Task: estimate the r2SCAN result for a (010)-oriented surface of Ti-Rh compound TiRh2 in #65 (film thickness 11.8 Å).
Answer: mean distance to the nearest neighbour 2.621 Å, distance between the film's outermost nuclei 9.866 Å and shortest distance between two atoms 2.573 Å

Q: What does BEEF-vdW give for the (101) surface of Co4PdAl5 in P4/mmm (5.5 Å film)?
A: The work function is 4.27 eV.

Task: estimate the MACE-MPA-0 (machine-learned potential) result for strontium bismuth hafnium sulfide (SrBi2HfS6) in #146.
Answer: volume 26.9 Å³ per atom

Q: What does SevenNet-l3i5 (machine-learned potential) give for Al-site Cd (Cd_Al) in bismuth aluminum oxide (BiAlO3) in #99 (site fraction 1/8)?
A: The substitution energy is 6.33 eV.

Q: What does PBEsol+U give for the (110) surface of K2NiF6 in Fm-3m (5.7 Å film)?
A: The ionization potential is 8.33 eV.

Task: estimate the PBEsol result for a (001)-oriented surface of Sc5CN4 in #87 (film thickness 4.5 Å).
Answer: work function 3.94 eV

Task: estimate the r2SCAN+D3(BJ) result for a neutral Cl monovacancy (V_Cl) in potassium lithium copper chloride (KLiCu2Cl4) in #23 (32 atoms per supercell).
Answer: computed gap between filled and empty levels 0.693 eV

Task: estimate the HSE06+D3(BJ) result for hafnium telluride (HfTe) in #129.
Answer: computed band gap 0.00 eV

Task: estimate the HSE06+D3 result for Sb2SeTe2 in #12.
Answer: computed band gap 0.30 eV
Experiment gives Sb2SeTe2 (alloy, R-3m) a band gap of 0.24 eV (300 K, infrared transmission).

Q: What does PBEsol give for C-site O (O_C) (site 2 of 2) in Ta4AlC3 MAX phase (4.17% O substitution)?
A: The density of states within about 0.4 eV of the Fermi level is 0.331 states/eV per atom.

Q: What does PBEsol give for a neutral W monovacancy (V_W) (site 3 of 8) in W-Mo compound W11Mo5 in #6 (32-atom supercell, W-rich conditions) (remark: doubtful)?
A: The defect formation energy is 3.44 eV.

Q: What does MACE-MPA-0 (machine-learned potential) give for Hf3ZrTa2W2Si4 in #6?
A: The transverse speed of sound in a polycrystal is 3.004 km/s and the elastic Debye temperature is 386.7 K.

Q: What does SCAN give for CuAuAl2Se4 in I-4 (remark: doubtful: the cell and its end members may not have kept one structure)?
A: The energy of mixing from CuAlSe2 and AuAlSe2 in the I-42d structure is 0.556 meV/atom.

Q: What does PBEsol give for a (010)-oriented surface of Ba-Sr-Ca compound BaSr4Ca8 in #12 (film thickness 8.5 Å)?
A: The mean distance to the nearest neighbour is 3.867 Å, the distance between the film's outermost nuclei is 6.233 Å and the shortest distance between two atoms is 3.747 Å.

Q: What does rev-vdW-DF2 give for a (100)-oriented surface of hafnium zirconium niobium silicide (HfZrNb2Si2) in #107 (film thickness 7.6 Å)?
A: The work function is 4.19 eV.

Task: estimate the r2SCAN result for Ag-site Zn (Zn_Ag) (3-fold site) in silver bismuth oxide (Ag2BiO3) in #34 (site fraction 1/8).
Answer: substitution energy -1.96 eV